First-principles data

Fe2PdS4 (Cmmm, orthorhombic); r2SCAN+rVV10; V/N 17 Å³/atom
SrNiHf2O6 (P212121, orthorhombic); r2SCAN+U; V/N 13 Å³/atom
Mg5Ni2O8 (P-3m1, trigonal); r2SCAN; V/N 10 Å³/atom
Ag2ZnI4 (I-4); r2SCAN; V/N 36 Å³/atom
Ag2HfTiO5 (P-1, triclinic); r2SCAN; V/N 14 Å³/atom
CaCo2N2 (P-3m1, trigonal); r2SCAN; V/N 11 Å³/atom
Y2MoO5 (I4/m, tetragonal); r2SCAN; V/N 13 Å³/atom
Cu5AgP2 (R3m, rhombohedral); r2SCAN+rVV10; V/N 14 Å³/atom
Zr2CuSi (Pmmn, orthorhombic); r2SCAN; V/N 18 Å³/atom
MnCo4Si3 (P4/mmm, tetragonal); r2SCAN; V/N 11 Å³/atom
MnRhSi (Pnma); r2SCAN; V/N 14 Å³/atom
V3W5Cu2 (P4mm, tetragonal); r2SCAN; V/N 14 Å³/atom
SrI2 (Fm-3m, cubic); r2SCAN; V/N 43 Å³/atom; vs observed: SrI2 (Pbca): volume 41.18 Å³/atom (diffraction)
Cu2CoO2 (Cccm, orthorhombic); r2SCAN+U; V/N 16 Å³/atom
CrVBO5 (C2/c); r2SCAN; V/N 10 Å³/atom
SnGe2Sb (P-3m1); r2SCAN+rVV10; V/N 26 Å³/atom
PtGaAlO5 (P-1, triclinic); r2SCAN; V/N 10 Å³/atom
Al6ON3 (P3m1); r2SCAN; V/N 12 Å³/atom
KScO2 (I-42d, tetragonal); r2SCAN; V/N 18 Å³/atom
ZrTe (I41md); r2SCAN; V/N 24 Å³/atom; vs observed: ZrTe (P-6m2): volume 23.68 Å³/atom (diffraction)
orthorhombic TiNiSi; r2SCAN; V/N 13 Å³/atom; vs observed: volume 13.19 Å³/atom (diffraction)
fluorite-type LaH2 (Fm-3m); r2SCAN; V/N 15 Å³/atom; vs observed: volume 15.09 Å³/atom (diffraction)
PtGaTaTe5 (P-3m1, trigonal); r2SCAN+rVV10; V/N 28 Å³/atom
PdOs2O6 (Immm, orthorhombic); r2SCAN; V/N 11 Å³/atom